Calculated properties

| formula | space group | case | observed | method | remark | result |
|---|---|---|---|---|---|---|
| Li2PbF6 | P321 | - | - | DFT (PBEsol) | - | formation energy per atom -2.4 eV per atom |
| ScHfNO2 | I212121 | (001) plane strained biaxially by -1% | - | r2SCAN meta-GGA | - | effective mass of electrons 0.62 m_0 |
| ordered In0.8Al0.2P0.2As0.8 | Imm2 | - | - | r2SCAN meta-GGA | - | direction-averaged hole mass m_h (harmonic mean) 0.341 m_0 |
| Dy2CuGa | P4/mmm | -1.5% uniaxial strain along [001] | - | LDA+U | not the ground state | N(E) within ~0.2 eV of E_F 0.871 states/eV per atom; average band velocity magnitude at E_F 2.638 10⁵ m/s; degree of spin polarisation around E_F 16.46 %; maximum atom-resolved spin moment 5.024 Bohr magnetons |
| Ba5Sb2OSe | P4/mmm | - | - | HSE06 hybrid DFT | - | average volume per atom 37 A^3/atom |
| ScAgSn2Se4 | P-1 | atomic ordering with P-1 symmetry | - | M11 | - | calculated band gap E_g 5.2 eV |
| monoclinic benzene (C6H6) | - | under an applied pressure of 1 GPa | - | r²SCAN+D3(BJ) | - | effective mass of electrons 1.23 m_0 |
| ordered BiTeI0.5Cl0.5 | P3m1 | - | - | PET-MAD-S 1.6+D3(BJ) (machine-learned potential) | without LO-TO splitting | ω_max(Γ) 191 cm-1 |
| La3CeCu2O8 | Amm2 | at 2 GPa | - | DFT (PBEsol) | - | first-shell Ce bond distance (max.) 2.251 Å; relative volume change -1.287 % |
| SrP6 | Pm-3m | - | - | DFT-LDA | - | N(E) within ~0.2 eV of E_F 0.418 states/eV per atom |
| EuMg2AgSi | I4mm | - | - | SevenNet-0 (machine-learned potential) | - | average volume per atom 23 A^3/atom |
| Ir2Ni4Al2C | P4/mmm | - | - | MACE-MPA-0 (machine-learned potential) | without LO-TO splitting | ω_max(Γ) 602 cm-1 |
| CrWMn2Rh12 | I4/mmm | - | - | v2-sregTM | - | net magnetic moment μ 0.5 μB/atom |
| ordered BaSi1.5Ge0.5 | Imm2 | - | - | DFT (PBEsol) | - | length of lattice vector a 4.129 Å; lattice parameter b 9.816 Å; c 7.445 Å; crystallographic density D_x 4.749 g/cm3; average nearest-neighbor distance 2.738 Å |
| GeBiTe3 | R-3 | - | - | B1WC | - | calculated band gap E_g 0.8 eV |
| Tl3AgH4 | Imm2 | - | - | N12-SX | - | effective mass of electrons 0.23 m_0 |
| ordered ScTeCl0.5Br0.5 | Cm | - | - | HSE06+D3 | - | calculated band gap E_g 2.5 eV |
| CaAgAs2 | P4/nmm | - | - | DFT (PBEsol) | - | formation energy per atom -0.5 eV per atom |
| PbMnZnF6 | P312 | - | - | DFT (PBEsol) | doubtful | calculated band gap E_g 1.9 eV |
| Mo3Ir2NiSi3 | P3m1 | - | - | PET-OMat-S (machine-learned potential) | - | elastic stiffness coefficient c44 41.65 GPa; polycrystalline Poisson's ratio ν (Hill average) 0.418; polycrystalline longitudinal sound velocity 4.912 km s⁻¹; transverse wave speed c_T in a polycrystalline solid 1.840 km s⁻¹; Debye temperature (elastic) 246.0 K |
| CsCl-type RhFe | - | - | volume = 13.41 Å³/atom (diffraction) | r2SCAN meta-GGA | - | average volume per atom 13 A^3/atom |
| PdPbI6 | R-3m | (0001)-plane biaxial strain: +1.5%, cell clamped out of plane | - | r2SCAN meta-GGA | doubtful: the k-mesh, or the interpolation on it, may be too coarse | N(E) within ~0.2 eV of E_F 0.409 states/eV per atom |
| WZnAl2 | I-4m2 | - | - | r2SCAN meta-GGA | - | N(E) within ~0.2 eV of E_F 0.117 states/eV per atom; total energy with respect to the I4/mmm structure 32.56 meV per atom |
| CsPbCoH6 | Cm | - | - | optB86b-vdW | - | calculated band gap E_g 1.5 eV |